Computed values

tetragonal γ-LiAlO2
functional: r²SCAN
density: 2.63 g/cm³
cohesive energy: 5.67 eV/atom
experiment: density = 2.615 g/cm³ (γ)

Rh2Pd2AuIn6 (space group P4/mmm)
functional: PBE
volume: 19.4 Å³ per atom

NiIrZnAl (space group R-3m)
functional: r²SCAN
density: 11.21 g/cm³
cohesive energy: 4.79 eV/atom
states at Fermi level: 0.43 per eV per atom

TlMoF4 (space group P4/mmm)
functional: r2SCAN+U
volume: 18.6 Å³ per atom

Li3Ni2F9 (space group P1)
functional: r2SCAN+U
volume: 9.8 Å³ per atom

MnO (space group Pmmn)
functional: r2SCAN+U
net moment: 0.00 μB per atom

GaSe (space group P63mc)
functional: PBE
volume: 28.7 Å³ per atom
experiment: volume = 24.41 Å³/atom (diffraction)

spinel MnFe2O4 (space group Fd-3m)
functional: PBE
volume: 10.8 Å³ per atom
experiment: volume = 10.96 Å³/atom (diffraction)

LiRuIn2 (space group Fm-3m)
functional: a learned potential, on a structure that the potential relaxed and DFT didn't
volume by a learned potential, on a structure that it relaxed and DFT didn't: 16.62 Å³ per atom
formation energy by a learned potential, on a structure that it relaxed and DFT didn't: -0.193 eV per atom
energy above rivals by a learned potential, on a structure that it relaxed and DFT didn't: 43 meV per atom
experiment: volume = 16.69 Å³/atom (diffraction)

W2Co5Al3 (space group I4/m)
functional: r²SCAN
net moment: 0.60 μB per atom

LiCu4FeO8 (space group P2/m)
functional: r²SCAN
net moment: 0.00 μB per atom

Cu2MnO4 (space group Fd-3m)
functional: r²SCAN
largest atomic moment: 3.13 μB
magnetisation: 0.17 T
size of the spin polarisation at Fermi level: 100 %
lead of parallel spins over the best other order: 224 meV per magnetic atom

MnV2O5 (space group C2/c)
functional: PBE+U
energy of formation: -2.36 eV per atom

Rb3MnO4 (space group P21/m)
functional: PBE
net moment: 0.00 μB per atom

Hf4Ta2O13 (space group C2)
functional: HSE06
net moment: 0.00 μB per atom

LaGaAl (space group P-6m2)
functional: PBEsol
net moment: 0.00 μB per atom

KCoF4 (space group Pmm2)
functional: HSE06
theoretical least direct gap: 3.55 eV
density: 3.21 g/cm³
energy above competing phases: 74 meV/atom

RbSrF3 (space group R3c)
functional: HSE06
theoretical least direct gap: 8.23 eV

NbFe4Si2 (space group P42/mnm)
functional: r²SCAN
volume: 12.7 Å³ per atom

Tl4TaS4Br (space group I-4)
functional: rev-vdW-DF2
net moment: 0.00 μB per atom

DyWO4Cl (space group C2/m)
functional: r2SCAN+rVV10
volume: 17.1 Å³ per atom

BaSrIr4Ge4 (space group P4/mmm), treated as non-magnetic
functional: r²SCAN
volume: 20.2 Å³ per atom

Na3PO4 (space group Fm-3m)
functional: r²SCAN
density: 2.29 g/cm³
energy above competing phases: 166 meV/atom
cohesive energy: 4.45 eV/atom
experiment: Na3PO4 (P-421c): cohesive energy = 3550.7 kJ/mol (enthalpy of atomisation at 298 K)

Zr5Os3C (space group P4/nmm)
functional: r²SCAN
net moment: 0.00 μB per atom

CrO (space group C2/m)
functional: r2SCAN+U
energy of formation: -1.74 eV per atom

Cs2GeS4 (space group C2/m)
functional: HSE06
theoretical least direct gap: 3.46 eV

CaSb2O6 (space group P63/mcm)
functional: r²SCAN
energy of formation: -2.05 eV per atom

Cs2TlInCl6 (space group Fm-3m)
functional: HSE06
theoretical band gap: 3.24 eV

ordered CsTe0.5Se0.5 (space group Imm2)
functional: HSE06
theoretical least direct gap: 2.24 eV

CaNi4B (space group P6/mmm)
functional: r²SCAN
bulk modulus: 151 GPa

Mn3VO6 (space group R3)
functional: r2SCAN+U
volume: 10.4 Å³ per atom

Mn2Fe3Ni9P7 (space group P-6)
functional: r²SCAN
density: 7.15 g/cm³
energy above competing phases: 28 meV/atom
cohesive energy: 4.59 eV/atom
states at Fermi level: 0.36 per eV per atom